Computed values

Task: estimate the HSE06 result for SrAu$_3$Ga$_2$ [P6/mmm, #191].
Answer: density of states within about 0.2 eV of the Fermi energy 0.381 states/eV per atom

Q: What does PET-OMat-S (machine-learned potential) give for MnPd$_5$P [P4/mmm, #123] (remark: without LO-TO splitting)?
A: The ω$_{max}$(Γ) is 318 cm⁻¹.

Q: What does vdW-DF2 give for LuIn$_2$Al [P4/mmm, #123]?
A: The formation energy per atom is -0.2 eV/atom.

Q: What does vdW-DF-cx give for Pb$_3$Sn$_2$SeTe$_4$ [I4mm, #107] (pressure: 3 GPa) (remark: doubtful: the gap is so narrow that the bands may be crossed or inverted)?
A: The theoretical E$_g$^dir is 0.062 eV.

Task: estimate the r2SCAN result for Ti4FeCd [P4/mmm].
Answer: lattice parameter a 2.954 Å, cell parameter along the c axis 11.09 Å, crystallographic density D$_x$ 6.173 g/cm3, avg. NN distance r$_{NN}$ 2.708 Å and average bond length from Cd to its 12 closest atoms 3.001 Å

Q: What does r2SCAN give for Rb$_2$AuH$_5$ [I4mm, #107]?
A: The mean atomic volume is 20 A^3/atom.

Q: What does PET-MAD-S 1.6 (machine-learned potential) give for TiAsSe [C2/m, #12]?
A: The maximum zone-centre vibrational frequency of the computational cell is 310.2 cm⁻¹.

Q: What does r²SCAN+SOC give for ZrNbGaC [P$\bar{6}$m2, #187]?
A: The mean atomic volume is 16 A^3/atom.

Task: estimate the PET-OMAD-S (machine-learned potential) result for Cd$_4$Hg$_2$Se$_4$TeS [Cm, #8].
Answer: isotropic shear modulus μ (Hill approximation) 14.03 GPa, Hill-averaged Young's modulus 38.44 GPa, maximum zone-centre vibrational frequency of the computational cell 254.3 cm⁻¹, mixing energy relative to Cd$_2$HgSe$_2$Te and Cd$_2$HgSe$_2$S in the Cm structure 4.322 meV per atom, ν$_H$ 0.370 and longitudinal wave velocity of the polycrystalline aggregate 3.259 km s⁻¹

Task: estimate the r²SCAN+rVV10 result for YSc$_3$Ag$_4$ [P4/mmm, #123].
Answer: density of states within about 0.2 eV of the Fermi energy 0.673 states/eV per atom

Task: estimate the PET-OMAD-S (machine-learned potential) result for SiC [P3m1, #156] (under uniaxial strain of -3% in the [11$\bar{2}$0] direction).
Answer: frequency of the lowest Γ-point optical mode (negative values denote imaginary frequencies) 158.2 cm⁻¹

Task: estimate the PBEsol result for Mo2RhCu [Pmmm] (on the lattice of Mo2RhPt).
Answer: room-temperature resistivity 19 μΩ cm

Q: What does LDA give for Zr$_3$Bi$_2$ [R$\bar{3}$m, #166]?
A: The theoretical band-gap energy is 0.0 eV.

Q: What does HSEsol give for TiSn$_2$S$_5$Se [P3m1, #156]?
A: The theoretical band-gap energy is 0.7 eV.

Task: estimate the HSEsol result for Zn8S3Se5 [R3m].
Answer: theoretical band-gap energy 2.4 eV

Q: What does CHGNet 0.3.0 (machine-learned potential) give for Fe$_2$Sb$_2$O$_7$ [C2/m, #12] (remark: not the ground state; doubtful: it relaxed to a cell whose proportions differ from the given one's by over 8%)?
A: The frequency of the lowest Γ-point optical mode (negative values denote imaginary frequencies) is -93.43 cm⁻¹.

Task: estimate the LDA result for LiBC$_4$As$_4$ [P$\bar{4}$3m, #215].
Answer: conduction-band effective mass 6.24 m_0

Q: What does optB86b-vdW give for δ-WN [P-6m2] (+5.4% shear strain between [1-100] and [11-20])?
A: The density of states within about 0.2 eV of the Fermi energy is 0.532 states/eV per atom, the average electron speed at the Fermi level is 6.836 10⁵ m/s, the strain-induced change in total energy is 22.51 meV per atom and the tangential stress is 12.66 GPa.

Task: estimate the MACE-MPA-0 (machine-learned potential) result for Be2GeTiP4 [I-4].
Answer: mean atomic volume 19 A^3/atom

Task: estimate the r²SCAN+SOC result for Ag$_2$TlBiCl$_6$ [R3, #146] (+3% (0001) biaxial strain, out-of-plane dimension fixed).
Answer: strain-induced change in total energy 8.810 meV per atom and average in-plane normal stress (+ tensile, − compressive) 1.521 GPa

Task: estimate the r2SCAN result for ordered ZnSn$_{0.5}$Ge$_{0.5}$N$_2$ [I$\bar{4}$, #82] (under uniaxial strain of -1% in the [001] direction).
Answer: mean atomic volume 12 A^3/atom

Task: estimate the PET-OMat-S (machine-learned potential) result for Sc$_4$In$_3$N$_7$ [R3m, #160].
Answer: mean atomic volume 12 A^3/atom

Task: estimate the LDA result for GeF$_2$ [P2$_1$2$_1$2$_1$, #19].
Answer: frequency of the lowest Γ-point optical mode (negative values denote imaginary frequencies) 74.92 cm⁻¹

Q: What does LDA give for AgCuBr$_6$ [P312, #149]?
A: The density of states within about 0.2 eV of the Fermi energy is 1.206 states/eV per atom.

Q: What does HSE06+D3(BJ) give for β-SeO$_2$ (biaxially strained by +1.6% in the (001) plane)?
A: The mean atomic volume is 14 A^3/atom.
When unstrained SeO2 (P42/mbc) is measured, the volume is 14.58 Å³/atom (139 K, diffraction).

Q: What does r2SCAN give for NbPt2 [Fd-3m]?
A: The density of states within about 0.2 eV of the Fermi energy is 1.153 states/eV per atom.

Q: What does LDA give for L21 MnCo$_2$Sn?
A: The density of states within about 0.2 eV of the Fermi energy is 0.343 states/eV per atom, the average electron speed at the Fermi level is 5.038 10⁵ m/s, the spin polarization near E$_F$ is 67.96 % and the maximum local spin moment is 2.994 μB.
When it is measured, the ordered moment is 3.6 μB (L2_1, for Mn).

Q: What does rVV10 give for C$_6$N$_4$ [P2$_1$/c, #14] (pressure: 2 GPa)?
A: The frequency of the lowest Γ-point optical mode (negative values denote imaginary frequencies) is 54.90 cm⁻¹.

Task: estimate the rev-vdW-DF2 result for ScCuCo$_2$C [P4/mmm, #123].
Answer: density of states within about 0.4 eV of the Fermi energy 0.768 states/eV per atom

Q: What does r2SCAN give for RbSrMg$_4$ [F$\bar{4}$3m, #216] (same cell size and shape as BaSrMg$_4$)?
A: The avg. NN distance r$_{NN}$ is 3.426 Å and the mean bond length between the Rb site and its 16 nearest neighbours is 3.867 Å.

Task: estimate the bond-order (force field) result for sphalerite-type CdSe (under uniaxial strain of +1.5% in the [110] direction).
Answer: strain-induced change in total energy 1.031 meV per atom and uniaxial stress (tension positive) 0.794 GPa

Task: estimate the PBEsol result for MgHgZn2S4 [P3m1].
Answer: frequency of the lowest Γ-point optical mode (negative values denote imaginary frequencies) 27.34 cm⁻¹